DFT results

Formula & Symmetry & System & Theory & Volume [Å³ per atom] & experiment \\
\hline
ZrTiSe4 & P2/m & - & r²SCAN+D3(BJ) & 23.7 & volume = 23.13 Å³/atom (diffraction) \\
As3Se2S & P-3m1 & at 20 GPa & PET-OMat-S (machine-learned potential) & 17.0 & - \\